First-principles data

CsCl-type PuRu (space group Pm-3m)
functional: GGA-PBE
magnetization M: 2.19 μB per atom

CoMnFeTaO6 (space group R3)
functional: r²SCAN
crystallographic density Dx: 6.86 g cm⁻³
E_coh per atom: 5.87 eV/atom

SrBiO₂Cl (space group No. 63)
functional: r2SCAN+rVV10
formation energy from the elements: -2.29 eV/atom

BaHfN₂ (space group No. 129)
functional: r2SCANh
atomic volume: 17.9 Å^3/atom

Co₂IrPd₂ (space group No. 139)
functional: r²SCAN
maximum on-site magnetic moment: 2.25 μB
magnetization: 1.00 T
unsigned degree of spin polarisation at EF: 56 %
lowest energy among non-FM spin configurations, referenced to FM: 15 meV per magnetic atom

Tb2O2Te (space group I4/mmm)
functional: r2SCAN+rVV10
remark: 4f moments left out
magnetization M: 0.00 μB per atom

Mn₂TaAs₂F₃ (space group No. 5)
functional: r2SCAN+rVV10
crystallographic density Dx: 5.88 g cm⁻³
formation energy with respect to competing phases: 251 meV atom⁻¹
E_coh per atom: 4.64 eV/atom

Ra₂PbFeO₆ (space group No. 107)
functional: r²SCAN
calculated electronic band gap: 0.14 eV

Cs₃As₂Cl₉ (space group No. 164)
functional: HSE
calculated electronic band gap: 3.20 eV

MnFeNi6 (space group P4/mmm)
functional: r²SCAN
magnetization M: 1.35 μB per atom

MnPtAl (space group P63/mmc)
functional: r²SCAN
remark: metallic, and in good metals electrons carry most of the heat
Debye sound velocity: 2.54 km/s
maximum sound velocity over all directions: 5.23 km/s
speed of the slowest acoustic mode in its slowest direction: 1.78 km/s
polycrystalline acoustic impedance: 48.3 MRayl
Cahill minimum thermal conductivity κ_min at room temperature: 0.78 W/m-K

HgAl(CO₃)₂ (space group No. 148)
functional: r²SCAN
remark: the magnetic order is undecided
maximum on-site magnetic moment: 0.30 μB
magnetization: 0.00 T

Rb₂MgPb₄ (space group No. 36)
functional: GGA-PBE
magnetization M: 0.00 μB per atom

RbMoRe₂As₃ (space group No. 71)
functional: HSE
calculated electronic band gap: 0.00 eV

NaAlS₂ (space group No. 166)
functional: r²SCAN
atomic volume: 17.8 Å^3/atom

Tl5Hf2F13 (space group P2/m)
functional: GGA-PBE
formation energy from the elements: -2.78 eV/atom

defect chalcopyrite ZnAl₂Se₄
functional: r²SCAN
crystallographic density Dx: 4.27 g cm⁻³
formation energy with respect to competing phases: -30 meV atom⁻¹
E_coh per atom: 3.67 eV/atom
observed: density = 4.37 g/cm³ (direct experimental density, not x-ray)

MgSiTe₃ (space group No. 12)
functional: r2SCAN+rVV10
crystallographic density Dx: 4.51 g cm⁻³
formation energy with respect to competing phases: 60 meV atom⁻¹
E_coh per atom: 3.23 eV/atom

LiGaI₃ (space group No. 162)
functional: r2SCAN+rVV10
crystallographic density Dx: 4.41 g cm⁻³
formation energy with respect to competing phases: 28 meV atom⁻¹
E_coh per atom: 2.65 eV/atom

RbAlO₂ (space group No. 227)
functional: GGA-PBE
atomic volume: 16.7 Å^3/atom
observed: volume = 15.47 Å³/atom (diffraction)

Cs₂Pd (space group No. 194)
functional: GGA-PBE
formation energy from the elements: 0.10 eV/atom

Nowotny–Juza LiZnP
functional: r²SCAN
incompressibility: 70 GPa

BaCdSn (space group P63/mmc)
functional: r²SCAN
magnetization M: 0.00 μB per atom

Pd₃Cl₈ (space group No. 12)
functional: r2SCAN+rVV10
atomic volume: 24.0 Å^3/atom